| crystal | symmetry | method | volume [Å³ per atom] | experiment |
|---|---|---|---|---|
| GaSe | C2/m | r2SCAN+rVV10 | 25 | GaSe (P63/mmc): volume 24.24 Å³/atom (diffraction) |
| Y3Pt2 | R-3 | r2SCAN | 24 | - |
| BaPd2P2 | I4/mmm | PBEsol | 20 | - |
| CaCu2P2 | I4/mmm | r2SCAN+rVV10 | 15 | - |
| Ba2Sc2Pb2O | I4/mmm | LDA | 26 | - |
| Pb3In2Se3Cl2 | R3m | r2SCAN+rVV10 | 30 | - |
| ScAl2BC2O2 | P-3m1 | r2SCAN | 11 | - |
| Rb4Li2CdTe4 | Amm2 | r2SCAN+rVV10 | 37 | - |
| ThO2 | P-3m1 | HSE06 | 23 | ThO2 (Fm-3m): volume 14.57 Å³/atom (diffraction) |
| CuGaTe2 | P-4m2 | r2SCAN+rVV10 | 27 | - |
| RbSrBi2O6 | Fm-3m | PBE | 16 | - |
| LuHO | F-43m | r2SCAN+rVV10 | 11 | - |
| SiI | P63/mmc | vdW-DF3-opt2 | 32 | - |
| Ba2BeCl6 | Fm-3m | r2SCAN+rVV10 | 23 | - |
| YRhGe2 | Immm | r2SCAN | 19 | - |
| RbBeBr3 | Immm | r2SCAN+rVV10 | 30 | - |
| MgHgCd2 | I4/mmm | r2SCAN | 21 | - |
| Sr3Lu(PO4)3 | R3c | r2SCAN | 14 | - |
| MgPdTe | F-43m | r2SCAN+rVV10 | 21 | - |
| FeRhIr4 | Cmmm | r2SCAN | 14 | - |
| Cs2ZnBr4 | Pnma | r2SCAN+rVV10 | 37 | volume 38.24 Å³/atom (diffraction) |
| Ba2ZrSi2O8 | P4bm | PBEsol | 15 | - |
| NaMgP | P-62m | r2SCAN | 20 | - |
| SrCuSb2 | P4/nmm | r2SCAN | 26 | - |